According to r2SCAN+U, Li2Mn3F12 in Cmm2 (remark: the magnetic order is undecided) has a maximum local magnetic moment of 4.09 μB, a volume magnetization μ_0M of 0.66 T and an energy gain of the FM state over the most stable alternative spin configuration of 0.0 meV per magnetic atom.
According to r2SCAN, EuPdGa2 in Cmcm has an atomic volume of 20.3 Å³ per atom.
According to the filling of voids (a learned potential's choice of filling), Ca2Bi in I4/mmm (element: F) has an inserted F per f.u. of 1.
At the r2SCAN level, K2Ba2OTe2 in I4/mmm shows a heat of formation of -1.89 eV atom⁻¹.
According to r2SCAN+rVV10, CsNO3 in R3m has an atomic volume of 17.8 Å³ per atom. Experiment gives CsNO3 (P31) a volume of 18.00 Å³/atom (diffraction).
According to r2SCAN, Li2BaMg in Fm-3m has a magnetization M of 0.00 μB/atom.
At the HSE06 level, Li2SiN2 in Ibam shows a computed band gap E_g of 5.24 eV.
At the r2SCAN+rVV10 level, NiMnI4 in R-3m shows a maximum local magnetic moment of 4.53 μB, a volume magnetization μ_0M of 0.19 T and an energy gain of the FM state over the most stable alternative spin configuration of -6 meV per magnetic atom.
According to PBE, lacunar spinel AlMo4S8 in F-43m has a heat of formation of -0.85 eV atom⁻¹.
At the r2SCAN level, RbAg2SbS4 in I-42m shows a calculated density of 4.38 g/cm3, an energy above the convex hull of competing phases of 10 meV per atom and a cohesion energy of 3.10 eV atom⁻¹.
According to r2SCAN+U, Ag2CuMnO4 in C2/m has a calculated density of 6.83 g/cm3 and an energy above the convex hull of competing phases of -36 meV per atom.
According to r2SCAN+rVV10, KBaMg3As3 in P3m1 has an atomic volume of 28.1 Å³ per atom.
At the r2SCAN level, Fe(OH)2F in C2221 shows a maximum local magnetic moment of 3.79 μB, a volume magnetization μ_0M of 0.00 T and an energy gain of the FM state over the most stable alternative spin configuration of -194 meV per magnetic atom.
At the r2SCAN level, CsFeTiO4 in Ima2 shows a computed band gap E_g of 2.79 eV.
According to r2SCAN, Ti4H3 in I4_1/amd has a heat of formation of -0.33 eV atom⁻¹.
At the r2SCAN level, BaAuGa in P6_3/mmc shows an absolute spin polarisation at the Fermi level of 38 %.